Calculated properties

B3LYP predicts that ordered CdS<sub>0.5</sub>Se<sub>0.25</sub>Te<sub>0.25</sub> [C2, monoclinic] has a calculated band gap of 1.81 eV. PBEsol+DMFT predicts that Cu<sub>2</sub>MnHfS<sub>4</sub> [I-42m, tetragonal] (-1% biaxial strain in the (010) plane) has a calculated band gap of 1.86 eV. Experiment gives Cu2ZnGeSe4 (I-4) a band gap of 1.38 eV (powder, diffuse reflectance). HSE predicts that kesterite-type Cu<sub>2</sub>ZnGeSe<sub>4</sub> has a calculated band gap of 1.19 eV. LDA predicts that SnTiH<sub>6</sub> [Fm-3m, cubic] has a calculated band gap of 0.00 eV.